| formula | symmetry | case | theory | remark | result | experiment |
|---|---|---|---|---|---|---|
| L12 Cu3Pt | - | - | MS2 | doubtful | average vF 4.777 10⁵ m/s | - |
| inverse trirutile Mn2TeO6 | P42/mnm, #136 | -2% axial strain in the [110] direction | DFT (PBEsol) | - | atomic volume 10.4 Å³ per atom | - |
| CuTe2Cl | - | sheet, +2.4% biaxial strain in its plane | WC | - | ionization potential (IP) 5.15 eV | - |
| cubic boron nitride | - | biaxial ε∥ = -0.8%, (001) plane | DFT (PBE) | - | atomic volume 5.9 Å³ per atom | unstrained BN (F-43m): volume = 5.91 Å³/atom (diffraction) |
| cubic PTO | - | relaxed from Pmmm | GW (G0W0 from PBE) | - | calculated band gap Eg 2.83 eV | - |
| rock-salt silicon carbide | - | - | r2SCAN meta-GGA | doubtful: it includes the strain energy of another functional's geometry | E − E(P3m1) 835.7 meV atom⁻¹ | - |
| AuBr | P42/ncm | - | optB88-vdW | - | C33 24.66 GPa; C44 9.22 GPa; Voigt-Reuss-Hill Poisson ratio ν_VRH 0.324 | - |
| AlSbFe2O6 | R3, #146 | - | DFT (PBEsol) | - | max. atomic spin moment ms 3.590 Bohr magnetons | - |
| Sn4S2SeTe | C2/m | +1% biaxial strain in the (100) plane, other dimensions held | DFT (PBEsol) | - | energy relative to the unstrained structure 1.599 meV atom⁻¹; mean in-plane stress σ∥ (positive = tensile) 1.187 GPa | - |
| Zn2AsI | P-6m2 | at 1 GPa | DFT (PBE) | - | electronic DOS g(EF) 0.200 states/eV per atom; average vF 5.530 10⁵ m/s | - |
| indium monosulfide | P63/mmc, #194 | - | rev-vdW-DF2 | - | formation energy -0.62 eV/atom | InS (Pnnm): formation enthalpy = -138.1 kJ/mol (298.15 K) |
| La2AuZn | P4/mmm | +1.6% biaxial strain in the (001) plane | PET-OMat-S (machine-learned potential) | - | atomic volume 27.1 Å³ per atom | - |